Calculated properties

hybrid DFT (HSE06) run on tetragonal Sc5AgSe8 (I-4m2), Al-on-Sc substitution (AlSc) (4-fold site), site fraction 1/10 finished: calculated widest gap in the density of states around EF = 1.641 eV, calculated HOMO-LUMO gap = 1.641 eV
DFT (LDA) run on triclinic Cd4HgS4Se (P1), Cl-on-S substitution (ClS) (site 4 of 4), site fraction 1/16 finished: calculated widest gap in the density of states around EF = 0.365 eV, calculated HOMO-LUMO gap = 0.000 eV
hybrid DFT (HSE06) run on AgInHfS4 (Imma) finished: calculated widest gap in the density of states around EF = 1.561 eV, calculated HOMO-LUMO gap = 1.561 eV
DD-r2SCANH run on tetragonal In2Ga3P5 (I-4m2), neutral Ga monovacancy (VGa) (site 2 of 2), 30 atoms per supercell finished: calculated widest gap in the density of states around EF = 0.821 eV, calculated HOMO-LUMO gap = 0.386 eV, net magnetic moment of the simulation cell (spin only) = 3 Bohr magnetons, max. atomic spin moment ms = 0.288 Bohr magnetons [measured: Ga0.6In0.4P (alloy, F-43m): band gap = 1.85 eV (approximate; 30-35 nm film made by In ion implantation of GaP(111) and annealing)]
hybrid DFT (HSE06) run on triclinic RbBr2Cl (P-1) finished: calculated widest gap in the density of states around EF = 3.353 eV, calculated HOMO-LUMO gap = 3.353 eV
HSE03+SOC run on monoclinic Ag2HgSiSSe3 (Cm), Te-on-S substitution (TeS), site fraction 1/4 finished: calculated widest gap in the density of states around EF = 0.610 eV, calculated HOMO-LUMO gap = 0.610 eV
RS-DDH run on orthorhombic SrAl2S4 (Cccm), neutral S monovacancy (VS) (site 2 of 2), 28 atoms per supercell finished: calculated widest gap in the density of states around EF = 3.303 eV, calculated HOMO-LUMO gap = 3.303 eV
mTASK run on BaTiO3 (Amm2), As substituting for O (next to 2 Ti), 1 in 24 (remark: doubtful) finished: calculated widest gap in the density of states around EF = 0.881 eV [measured: undoped BaTiO3 (tetragonal, P4mm): band gap = 3.3 eV]
PBE0-1/3 run on trigonal HfTiS2Se2 (P3m1) finished: calculated widest gap in the density of states around EF = 1.930 eV, calculated HOMO-LUMO gap = 1.930 eV
hybrid DFT (HSE06) run on chalcopyrite CuAlTe2, In-on-Al substitution (InAl), site fraction 1/8 finished: calculated widest gap in the density of states around EF = 1.901 eV, calculated HOMO-LUMO gap = 1.901 eV [measured: undoped CuAlTe2 (I-42d): band gap = 2.06 eV (approximate)]
hybrid DFT (HSE06) run on Sn3Ge3Si10 (Cm), neutral Sn interstitial, 32-atom cell finished: calculated widest gap in the density of states around EF = 0.233 eV, calculated HOMO-LUMO gap = 0.233 eV
DFT (LDA) run on trigonal Sr3HfGe2O9 (P-3m1) finished: calculated widest gap in the density of states around EF = 2.476 eV, calculated HOMO-LUMO gap = 2.476 eV
hybrid DFT (HSE06) run on monoclinic Li5GaS4 (P2_1/m), I-on-S substitution (IS) (site 1 of 3), site fraction 1/16 finished: calculated widest gap in the density of states around EF = 2.322 eV, calculated HOMO-LUMO gap = 1.066 eV, net magnetic moment of the simulation cell (spin only) = 1 Bohr magnetons, max. atomic spin moment ms = 0.249 Bohr magnetons
hybrid DFT (HSE06) run on monoclinic Cs2AuCuSe2 (C2/m), neutral Cs antisite on the Au site (CsAu), 36 atoms per supercell finished: calculated widest gap in the density of states around EF = 2.562 eV, calculated HOMO-LUMO gap = 2.562 eV
DFT (r2SCAN) run on rhombohedral SrPdBi2O6 (R3), Pt-on-Pd substitution (PtPd), site fraction 1/4 finished: calculated widest gap in the density of states around EF = 1.123 eV, calculated HOMO-LUMO gap = 1.123 eV
hybrid DFT (HSE06) run on MnZnTi2O6 (R3), Cd substituting for Zn, 1 in 4 finished: calculated widest gap in the density of states around EF = 3.245 eV, calculated HOMO-LUMO gap = 3.245 eV, net magnetic moment of the simulation cell (spin only) = 20 Bohr magnetons, max. atomic spin moment ms = 4.343 Bohr magnetons
HISS run on Bi2STeI2, freestanding sheet finished: calculated widest gap in the density of states around EF = 2.190 eV, calculated HOMO-LUMO gap = 2.190 eV
revPBE0 run on K2NiPbN6O12 (Fm-3) finished: calculated widest gap in the density of states around EF = 3.990 eV, calculated HOMO-LUMO gap = 3.990 eV, max. atomic spin moment ms = 1.579 Bohr magnetons
hybrid DFT (HSE06) run on Cu2ZnSnS4 (I-4), Na substituting for Zn, 1 in 4 finished: calculated widest gap in the density of states around EF = 1.385 eV, calculated HOMO-LUMO gap = 0.000 eV
CAM-B3LYP run on rhombohedral Ga3Al4As7 (R3) finished: calculated widest gap in the density of states around EF = 4.595 eV, calculated HOMO-LUMO gap = 4.595 eV
RS-DDH run on fergusonite YNbO4 (C2/c) finished: calculated widest gap in the density of states around EF = 5.776 eV, calculated HOMO-LUMO gap = 5.776 eV [measured: band gap = 4.1 eV (powder, absorption edge and luminescence excitation)]
hybrid DFT (HSE06) run on orthorhombic K7TaAs4 (Pmn2_1), neutral Kr in an interstitial position (Kr_{i}), 24 atoms per supercell finished: calculated widest gap in the density of states around EF = 1.943 eV, calculated HOMO-LUMO gap = 1.943 eV [measured: undoped K7TaAs4 (Pmn21): band gap = 1.8 eV]
hybrid DFT (HSE06) run on monoclinic Ba2SrWO6 (C2/m), Se-on-O substitution (SeO) (5-fold site), site fraction 1/24 finished: calculated widest gap in the density of states around EF = 3.663 eV, calculated HOMO-LUMO gap = 3.663 eV
DD-RSH-CAM run on NiTa2O6 (P42/mnm), Ag substituting for Ta, 25% Ag (remark: doubtful) finished: calculated widest gap in the density of states around EF = 1.421 eV
RS-DDH run on RhF3 (Fd-3m) finished: calculated widest gap in the density of states around EF = 4.108 eV, calculated HOMO-LUMO gap = 4.108 eV
vdW-DF2 run on orthorhombic HgNO3I (Pnma), neutral Li in an interstitial position (Li_{i}), 48 atoms per supercell (remark: doubtful: a missing or small moment may come from starting with too little spin, or none) finished: calculated widest gap in the density of states around EF = 1.982 eV, calculated HOMO-LUMO gap = 0.000 eV
DSH run on scheelite-type YVO4 (I4_1/a), Ni-on-vanadium substitution (Ni_{V}), 10% Ni doping (remark: doubtful: the cells may be in different spin or electronic states, so their differences needn't come from the stated change) finished: calculated widest gap in the density of states around EF = 3.550 eV, calculated HOMO-LUMO gap = 1.608 eV, net magnetic moment of the simulation cell (spin only) = 3 Bohr magnetons, max. atomic spin moment ms = 1.995 Bohr magnetons [measured: undoped YVO4 (I41/amd): band gap = 3.5 eV (host of activated phosphor)]
DD-RSH-CAM run on β-TaNO, P-on-N substitution (PN), 6.25% P doping finished: calculated widest gap in the density of states around EF = 2.432 eV, calculated HOMO-LUMO gap = 2.432 eV [measured: undoped TaNO (P21/c): band gap = 2.4 eV (powder, metal-loaded photocatalyst)]
DFT (r2SCAN) run on monoclinic In2Ga2SnO8 (C2/m), neutral In antisite on the Ga site (InGa), 39 atoms per supercell finished: calculated widest gap in the density of states around EF = 2.259 eV, calculated HOMO-LUMO gap = 2.259 eV
hybrid DFT (HSE06) run on rhombohedral Ge2ZrTiO6 (R3m) finished: calculated widest gap in the density of states around EF = 3.505 eV, calculated HOMO-LUMO gap = 3.505 eV
DD-PBE0 run on delafossite ScCuO2 (R-3m), Nb substituting for Sc, 1 in 7 (remark: doubtful: the run may have ended in a false, metastable or unconverged electronic or spin state) finished: calculated widest gap in the density of states around EF = 1.677 eV, calculated HOMO-LUMO gap = 0.000 eV [measured: undoped ScCuO2 (3-layer polytype, R-3m): optical gap = 3.88 eV (powder, UV-vis absorption spectra)]
DFT-PBEsol run on triclinic CaGe2O5, Ti-on-Ge substitution (TiGe) (site 2 of 3), site fraction 1/12 finished: calculated widest gap in the density of states around EF = 2.800 eV, calculated HOMO-LUMO gap = 2.800 eV